DFT results

crystal  symmetry  system  theory  remark  result  experiment
Li2InCl3  Immm  -  DFT-PBEsol  -  volume per atom 21.6 A^3/atom  -
La-Pd-Zn compound LaPd4Zn  Cmmm, orthorhombic  (100) biaxial strain, ε = -1.5%  DFT-r2SCAN  -  longest Zn bond length in the first coordination shell 2.607 Å; perpendicular strain ε_⊥ along the (100) normal 1.586 %  -
Ba2ScTaO6  I4/m  on the lattice of Sr2ScTaO6  DFT-HSE06  -  theoretical smallest direct gap 4.758 eV  unstrained Ba2ScTaO6 (Fm-3m): band gap 4.66 eV (powder, diffuse reflectance)
Pt2Hf3SSe9  P3m1, trigonal  uniaxial [1-100] strain of -1%  DFT-HSE06  -  theoretical smallest direct gap 1.645 eV  -
In4BAsP2Sb2  Cm, monoclinic  -  PET-MAD-S 1.6+D3(BJ) (machine-learned potential)  -  Hill shear modulus 31.58 GPa; E_Hill 81.22 GPa; highest phonon frequency at q = 0 for the cell used in the calculation 642.3 cm-1; excess enthalpy over a mechanical mixture of Cm In4BAs3Sb2 and Cm In4BP3Sb2 -2.316 meV atom⁻¹; isotropic Poisson ratio (VRH) 0.286; calculated Vickers hardness (empirical relation) 4.769 GPa  -
InScZnO4 (indium scandium zinc oxide)  R3m, rhombohedral  -  DD-r2SCANH  -  theoretical smallest direct gap 4.166 eV  -
Co2FeAl  Fm-3m  -1.2% uniaxial strain along [001]  DFT (LDA)  -  volume per atom 10.7 A^3/atom  -
ZnIn2SnAs4 (zinc indium tin arsenide)  I-42m, tetragonal  -  DFT-r2SCAN  without LO-TO splitting  ω_max(Γ) 232 cm-1  -
tin disulfide (SnS2)  Fd-3m, cubic  [001]–[110] shear strain: +3.6%  DFT (LDA)  -  theoretical smallest direct gap 0.950 eV  unstrained SnS2 (P-3m1): smallest direct gap 2.88 eV (optical measurement)
V-Al compound V3Al  P4/mmm, tetragonal  -  PBEsol+DMFT  -  largest persistent d-electron local moment in the paramagnet 0.247 μB; instantaneous d-shell moment (maximum over sites) 1.931 μB; quasiparticle mass enhancement 1/Z 1.296  -
KGeAs  P3m1  -  DFT-PBEsol  doubtful: the gap is so narrow that the bands may be inverted  electron effective mass m* 0.13 m0  -
Ba4Hf3SnO12 (barium hafnium tin oxide)  P4/mmm, tetragonal  -  DFT-PBEsol  -  Debye temperature from elastic wave velocities 486.1 K  -